W2Mo2Se7Te [Pm] | PBE+D3(BJ) | calculated lowest direct band-gap energy E$_{dir}$ 1.182 eV
r-BN [R3m] | GGA-PBEsol | calculated lowest direct band-gap energy E$_{dir}$ 4.572 eV [measured: BN (hexagonal (layered), P63/mmc): smallest direct gap = 6.42 eV (film, 300 K, photocurrent excitation spectroscopy)]
γ-cuprous chloride, (110)-oriented surface, 5.6 Å film | HSE06 | calculated lowest direct band-gap energy E$_{dir}$ 3.205 eV [measured: bulk CuCl (F-43m): band gap = 3.42 eV (single crystal, direct)]
Sc$_{2}$In$_{3}$AlN$_{6}$, (010) slab, about 10 Å thick (on the ordered crystal's own axes) | GGA-PBEsol | calculated lowest direct band-gap energy E$_{dir}$ 0.415 eV
monoclinic NaLi$_{2}$Sc$_{3}$N$_{3}$Cl$_{3}$ [Cm], (010)-oriented surface, 15.0 Å film | HSEsol | calculated lowest direct band-gap energy E$_{dir}$ 3.909 eV
beta-silicon nitride [P6$_{3}$/m], (0001)-oriented surface, 4.4 Å film | LDA | calculated lowest direct band-gap energy E$_{dir}$ 1.382 eV [measured: bulk Si3N4 (Fd-3m): band gap = 5.05 eV]
hexagonal cadmium(II) sulfide | SCAN | calculated lowest direct band-gap energy E$_{dir}$ 1.497 eV [measured: band gap = 2.4 eV (295 K)]
WSeTe [P-3m1] | GGA-PBE | calculated lowest direct band-gap energy E$_{dir}$ 1.319 eV
monoclinic Ga$_{6}$SeS$_{5}$ [Cm], freestanding sheet, 1 layer | PBE0@PBE | calculated lowest direct band-gap energy E$_{dir}$ 4.021 eV
gallium(III) nitride, (10$\bar{1}$0) slab, about 8 Å thick, with Al for the outermost Ga | GGA-PBE | calculated lowest direct band-gap energy E$_{dir}$ 1.959 eV
cubic diamond (carbon), (111)-oriented surface, 16.4 Å film, hydrogen-capped | HSE06 | calculated lowest direct band-gap energy E$_{dir}$ 3.226 eV [measured: bulk C (diamond, Fd-3m): smallest direct gap = 7.02 eV (single crystal, 295 K, type IIb, optical)]
orthorhombic Sn$_{3}$ZnO$_{4}$ [Pmm2], freestanding sheet, 2 layers | PBE0@PBE | calculated lowest direct band-gap energy E$_{dir}$ 2.962 eV
ordered AlP$_{0.25}$As$_{0.5}$Sb$_{0.25}$, (11$\bar{2}$0) slab, about 8 Å thick (on the ordered crystal's own axes), with N for the outermost Sb | PBE0@PBE | calculated lowest direct band-gap energy E$_{dir}$ 2.616 eV
tetragonal titanium(IV) sulfide [I$\bar{4}$2d] | GLLB-SC | calculated lowest direct band-gap energy E$_{dir}$ 2.894 eV
tetragonal ordered Ga$_{0.8}$Al$_{0.2}$As [I$\bar{4}$], (100)-oriented surface, 9.0 Å film | GGA-PBEsol | calculated lowest direct band-gap energy E$_{dir}$ 0.991 eV [measured: Ga0.8Al0.2As (alloy, F-43m): band gap = 1.76 eV (film, low temperature, -400 mV bias, photocurrent onset)]
Ge4H, sheet | HSE06 | calculated lowest direct band-gap energy E$_{dir}$ 0.938 eV
Li2SiO3 [Cmc21] | HSE06@PBE | calculated lowest direct band-gap energy E$_{dir}$ 7.500 eV
Ruddlesden-Popper rubidium tetrachlorocadmate | HSE06 | calculated lowest direct band-gap energy E$_{dir}$ 5.206 eV
tetragonal BSbO$_{4}$ [I4$_{1}$/amd] | r²SCAN | calculated lowest direct band-gap energy E$_{dir}$ 2.434 eV
GeO2 [P43212] | LDA | calculated lowest direct band-gap energy E$_{dir}$ 2.953 eV [measured: GeO2 (rutile, P42/mnm): band gap = 4.68 eV]
GaAl3N4 [P3m1], (11-20) surface, 7.8 Å film | GGA-PBEsol | calculated lowest direct band-gap energy E$_{dir}$ 2.397 eV [measured: Al0.75Ga0.25N (alloy, wurtzite, P63mc): band gap = 5.25 eV (film, 300 K, deep-UV photoluminescence)]
trigonal SnCd$_{2}$Se$_{2}$Te [P$\bar{3}$m1], (11$\bar{2}$0)-oriented surface, 4.2 Å film | GGA-PBEsol | calculated lowest direct band-gap energy E$_{dir}$ 1.387 eV
cubic thallous iodide, (110)-oriented surface, 5.9 Å film | r²SCAN | calculated lowest direct band-gap energy E$_{dir}$ 2.817 eV [measured: bulk TlI (Cmcm): band gap = 2.79 eV]
orthorhombic LiGe$_{2}$N$_{3}$ [Cmc2$_{1}$], (110)-oriented surface, 4.8 Å film | HSE06+D3(BJ) | calculated lowest direct band-gap energy E$_{dir}$ 3.421 eV [measured: bulk LiGe2N3 (Cmc21): band gap = 3.9 eV (powder, diffuse reflectance)]
3C-silicon carbide | rSCAN | calculated lowest direct band-gap energy E$_{dir}$ 5.057 eV [measured: smallest direct gap = 6.0 eV (3C, 298 K)]
trigonal Sn$_{2}$GeSeTe$_{2}$ [P3m1], (11$\bar{2}$0)-oriented surface, 6.4 Å film | optB86b-vdW | calculated lowest direct band-gap energy E$_{dir}$ 0.836 eV
wurtzite gallium(III) phosphide, (11$\bar{2}$0)-oriented surface, 7.7 Å film | PW91 | calculated lowest direct band-gap energy E$_{dir}$ 2.003 eV [measured: GaP (wurtzite, P63mc): band gap = 2.13 eV (nanostructure, 4 K)]
3R-molybdenum(IV) sulfide [R3m], freestanding sheet, 2 layers | HSE06@PBE | calculated lowest direct band-gap energy E$_{dir}$ 2.267 eV
orthorhombic ordered Ga$_{0.5}$Al$_{0.5}$N [Pmn2$_{1}$], (100)-oriented surface, 4.8 Å film | HSE06@PBE | calculated lowest direct band-gap energy E$_{dir}$ 2.745 eV
trigonal InBP$_{2}$ [P3m1], (11$\bar{2}$0)-oriented surface, 7.3 Å film | LDA | calculated lowest direct band-gap energy E$_{dir}$ 0.965 eV
AlInGa4P4As2 [Cm] | HSE06@PBE | calculated lowest direct band-gap energy E$_{dir}$ 2.052 eV
orthorhombic Pb$_{3}$SSe$_{2}$ [Immm], (001)-oriented surface, 12.8 Å film | HSE06 | calculated lowest direct band-gap energy E$_{dir}$ 1.501 eV